| formula | symmetry | system | functional | remark | average volume per atom [A^3/atom] | experiment |
|---|---|---|---|---|---|---|
| BiCdO2F | P21/m, #11 | - | rev-vdW-DF2 | - | 16.6 | - |
| Bi2CdSn2 | I4/mmm, #139 | - | PET-OMAD-S (machine-learned potential) | - | 29.3 | - |
| Sn2MgSrSe4 | Cmmm, #65 | - | DFT (PBEsol) | - | 25.6 | - |
| CrNb3 | P63/mmc, #194 | - | DFT (PBEsol) | - | 16.5 | - |
| Sc2Ta2BC2 | P1 | - | HSE03 | - | 14.0 | - |
| Al3AuNb2 | R-3m, #166 | - | r2SCAN meta-GGA | - | 16.0 | - |
| BaC2 (barium carbide) | C2/m, #12 | - | r2SCAN meta-GGA | - | 23.4 | - |
| Bi3SbSe2Te4 | Pm, #6 | +2% biaxial strain in the (010) plane | HSE06+D3 | - | 33.2 | - |
| C3H5N9 | P-1, #2 | +3% biaxial strain in the (001) plane | r2SCAN+D3(BJ) | doubtful: the cell isn't fully relaxed | 9.9 | unstrained C3H5N9 (P-1): volume 9.92 Å³/atom (150 K, diffraction) |
| Ga4PAsSb2 | Amm2 | at 1 GPa | r2SCAN meta-GGA | - | 24.7 | - |
| CaNi2Sb2O4Se2 | I4/mmm | -2.4% uniaxial strain along [110] | r2SCAN+rVV10 | - | 16.0 | - |
| ZnPd2Ag | P4/mmm, #123 | started as P4/mmm | r2SCAN meta-GGA | - | 15.0 | - |
| Mg2Sc2Ta | I4/mmm | - | r2SCAN meta-GGA | - | 21.9 | - |
| Sn2InAu8 | C2/m, #12 | - | DFT (PBEsol) | - | 18.6 | - |
| WPO4F | C2/c | +1% biaxial strain in the (001) plane | PET-OMat-S (machine-learned potential) | - | 14.5 | - |
| Pt3Fe5 | I-4m2, #119 | at 1.5 GPa | MEAM (force field) | - | 12.9 | - |